Simulation summary

DFT-LDA predicts that hexagonal CoNi3 (#194) (remark: doubtful: it includes the strain energy of another functional's geometry) has a ΔHf of 0.04 eV/atom.
rev-vdW-DF2 gives trigonal ordered TiS1.25Se0.75 (#156) (P3m1 chemical order, 30% hetero-pairs) (remark: doubtful: it includes the strain energy of another functional's geometry) a ΔHf of -1.21 eV/atom.
RPBE gives chromatite (calcium chromate) a ΔHf of -2.35 eV/atom. When CaCrO4 (I41/amd) is measured, the formation enthalpy is -1379 kJ/mol (298.15 K).
PET-OMat-S (machine-learned potential) gives hexagonal Mg2SbTe2 (#194) (remark: doubtful: it includes the strain energy of another functional's geometry) a ΔHf of -0.27 eV/atom.
DFT (r2SCAN) gives C14 YMg2 (#194) a ΔHf of -0.12 eV/atom. Experimentally, it has a formation enthalpy of -42.61 kJ/mol (calorimetry).
MACE-MPA-0 (machine-learned potential) gives monoclinic Zr5CN4 (#12) a ΔHf of -1.61 eV/atom.
optB88-vdW gives orthorhombic ordered PbS0.5Se0.5 (#38) a ΔHf of -0.64 eV/atom.
DFT (PBE) predicts that orthorhombic ordered W0.5Mo0.5O3 (#65) has a ΔHf of -1.99 eV/atom.
DFT-LDA gives trigonal Ru2Ni (#164) a ΔHf of 0.16 eV/atom.
DFT (PBE) gives monoclinic SnGeSi (#8) a ΔHf of 0.07 eV/atom.
PET-OMAD-S (machine-learned potential) gives hexagonal TiWN2 (#187) a ΔHf of -1.12 eV/atom.
DFT (PBEsol) predicts that monoclinic CoNi3GeSi3 (#6) has a ΔHf of -0.54 eV/atom.
AM05 gives orthorhombic ordered Hf0.25Ti0.25Zr0.5S2 (#21) a ΔHf of -1.45 eV/atom.
DFT (PBE) predicts that monoclinic BaPI (#9) has a ΔHf of -0.80 eV/atom.
MACE-MPA-0 (machine-learned potential) predicts that NbNiAl2 (I-4m2) has a ΔHf of -0.30 eV/atom.
DFT (PBE) predicts that Sr3CuFe2O6 (P4/mmm) (remark: doubtful: it includes the strain energy of another functional's geometry) has a ΔHf of -1.85 eV/atom.
DFT (PBEsol) predicts that hexagonal Ca3TiCBi2 (#187) (remark: doubtful: it includes the strain energy of another functional's geometry) has a ΔHf of -0.25 eV/atom.
DFT (PBE) gives tetragonal potassium tetrafluorogallate (#119) a ΔHf of -2.67 eV/atom.
PW91 gives trigonal Ge3Zr2HfO9 (#164) (remark: doubtful: it includes the strain energy of another functional's geometry) a ΔHf of -2.37 eV/atom.
rVV10 predicts that SnCd3Se3Te (P4mm) has a ΔHf of -0.42 eV/atom.
PBE+U gives orthorhombic Gd3Ru2IrGa8 (#71) a ΔHf of -0.55 eV/atom.
DFT (PBEsol) predicts that hexagonal Ir6PbGe (#187) (remark: doubtful: it includes the strain energy of another functional's geometry) has a ΔHf of 0.33 eV/atom.
DFT (PBE) gives trigonal HfTaNb4N6 (#156) a ΔHf of -1.10 eV/atom.
DFT (PBEsol) gives orthorhombic MnRu3Pt2Pd2 (#47) (remark: not the ground state) a ΔHf of 0.01 eV/atom.